Computed values

RhPdAg2Cd4 (P4mm)
functional: r²SCAN+rVV10
net moment: 0.00 μB/atom

SrCeN2 (P4/mmm)
functional: DFT-r2SCAN
volume: 16.9 Å³/atom
expt.: SrCeN2 (R-3m): volume 17.00 Å³/atom (diffraction)